Crystal & Symmetry & Case & experiment & Theory & Remark & Result \\
\hline
tetragonal Fe2CoNi & #123 & (110) face, 6.8 Å film & - & DFT (PBEsol) & doubtful: it includes the strain energy of another functional's geometry & surface formation energy 2.78 J m-2 \\
tetragonal In2MoO6 & #136 & (001) face, 14.4 Å film & - & DFT (PBE) & - & mean nearest-neighbour (NN) spacing 1.976 Å; geometric slab thickness excluding atomic radii 12.50 Å; minimum interatomic distance 1.891 Å \\
monoclinic Ge2SiN4 & #6 & neutral nitrogen vacancy (VN) (site 8 of 8), 42-atom cell & - & DFT (r2SCAN) & doubtful & M_tot per cell 1 μB \\
NiAs-type CrSb & P63/mmc & (10-10) surface, 10.4 Å film & - & DFT (PBEsol) & - & vacuum work function 4.81 eV \\
tetragonal ordered W0.5Mo0.5Ge0.5Si1.5 & #99 & neutral antisite tungsten on the silicon sublattice (WSi) (next to 4 Ge, 4 Mo, 1 Si and 1 W), 24-atom cell, from the pure elements & - & DFT (r2SCAN) & doubtful: it includes the strain energy of another functional's geometry & ΔEf 4.01 eV \\
WTaTe4 & P-6m2 & Sc substituting for W, 11.1% Sc & - & DFT (PBEsol) & - & density of states N(E) averaged over approximately EF ± 0.4 eV 0.506 states/eV per atom \\
orthorhombic ordered GeS0.5Se0.5 & #26 & two-dimensional (2D) nanosheet, 2 layers & bulk GeS0.5Se0.5 (alloy, Pnma): band gap 1.28 eV (optical absorption) & PBE0@PBE & - & calculated band gap 2.27 eV \\
rock-salt lead monoselenide & - & (001) face, 15.3 Å film & - & DFT (PBE) & - & E_vac − E_VBM 4.54 eV \\
rhombohedral ordered Sc0.4In0.2Al0.4N & #160 & neutral indium vacancy (VIn), 40-atom cell & - & DFT (PBEsol) & - & largest on-site spin moment 0.159 μB \\
cubic ordered In0.75Ga0.25N & #215 & - & - & GFN1-xTB (tight binding) & - & Hill shear modulus 35.74 GPa; Hill-averaged Young's modulus 93.41 GPa; E_mix (ref. InN and GaN, both F-43m) -39.75 meV atom⁻¹; ν (Hill average) 0.307; Vickers hardness HV from an empirical formula 5.396 GPa; longitudinal acoustic velocity (polycrystalline average) 4.594 km s⁻¹ \\
ScNaNCl & R3m & neutral Sc-on-Na antisite defect, 52 atoms per supercell, pure elements as reference & - & DFT (r2SCAN) & - & ΔEf 0.55 eV \\
B1 yttrium monoarsenide & - & (001) face, 23.0 Å film & - & r2SCAN+rVV10 & - & vacuum work function 4.10 eV \\
orthorhombic Bi2TaSbO8 & #71 & - & - & DFT (r2SCAN) & - & hole effective mass mh* harmonically averaged over directions 1.514 m0 \\
CuPt-ordered InP0.5As0.5 & - & - & - & SevenNet-l3i5 (machine-learned potential) & - & formation energy from the elements -0.23 eV/atom \\
orthorhombic PdSn & - & (100) face, 9.1 Å film & - & rev-vdW-DF2 & - & density of states N(E) averaged over approximately EF ± 0.2 eV 0.396 states/eV per atom \\
monoclinic Ga2TiO5 & #15 & neutral gallium vacancy (VGa), 32-atom cell & - & DFT (PBE) & - & average outward relaxation of the first-neighbor shell around the defect 0.225 Å; max. displacement of host atoms 0.367 Å \\
orthorhombic Na4SeSO8 & #22 & - & - & DFT (LDA) & - & volume 12.6 Å³/atom \\
monoclinic ordered Rb0.5Li0.5F & #15 & - & - & SevenNet-l3i5 (machine-learned potential) & - & formation energy from the elements -2.84 eV/atom \\
monoclinic ZrSnTe4 & #12 & - & - & MACE-MPA-0 (machine-learned potential) & doubtful: it includes the strain energy of another functional's geometry & formation energy from the elements -0.49 eV/atom \\
monoclinic In4GaAlN6 & #8 & (010) face, 10.2 Å film & - & DFT (r2SCAN) & - & electron affinity 4.28 eV \\
orthorhombic ordered Ba0.5Ca0.5TiO3 & #38 & neutral oxygen vacancy (VO) (3-fold site), 30-atom cell & - & SCAN & doubtful: the moment doesn't fit the electron count, so bands are partly filled on this k-mesh & M_tot per cell 1.655 μB; largest on-site spin moment 0.329 μB \\
CsCl-type ScAl & - & tantalum substitutional on scandium (TaSc), 1 in 16 & - & DFT (r2SCAN) & - & density of states N(E) averaged over approximately EF ± 0.4 eV 0.516 states/eV per atom \\
ordered Sn0.5Ge0.5S1.25Se0.75 & - & two-dimensional (2D) nanosheet & - & WC & doubtful & electron affinity 5.52 eV \\
beta-moly disilicide & - & - & MoSi2 (I4/mmm): formation enthalpy -132 kJ/mol (298 K, Knudsen effusion) & DFT (r2SCAN) & doubtful: it includes the strain energy of another functional's geometry & formation energy from the elements -0.43 eV/atom \\
Ta7NbC2N2 & Pm & - & - & DFT (LDA) & doubtful: it includes the strain energy of another functional's geometry & formation energy from the elements -0.96 eV/atom \\
orthorhombic barium monosilicide (BaSi) & #63 & (100) face, 9.9 Å film & - & DFT (PBEsol) & - & mean nearest-neighbour (NN) spacing 2.845 Å; geometric slab thickness excluding atomic radii 7.685 Å; minimum interatomic distance 2.412 Å \\
monoclinic ordered Sc0.5In0.5N & #12 & (100) face, 4.8 Å film & - & PET-OMat-S+D3(BJ) (machine-learned potential) & - & surface formation energy 2.38 J m-2 \\
L12 NiPt3 & - & - & - & MACE-MPA-0 (machine-learned potential) & - & bulk modulus B 240 GPa \\
antifluorite dilithium oxide & - & (110) face, 11.5 Å film & - & HSE06@PBE & - & electron affinity 1.30 eV \\
orthorhombic ordered Ta0.5Nb0.5P & #44 & (010) face, 8.3 Å film & - & hybrid DFT (HSE06) & doubtful: the k-mesh, or the interpolation on it, may be too coarse & vacuum work function 4.83 eV \\
pyrite-type platinum dibismuthide & - & - & - & DFT (PBE) & - & formation energy from the elements -0.24 eV/atom \\
monoclinic ordered W0.5Mo0.5Si2 & #12 & (100) face, 15.6 Å film & - & DFT (PBE) & doubtful: it includes the strain energy of another functional's geometry & surface formation energy 2.46 J m-2 \\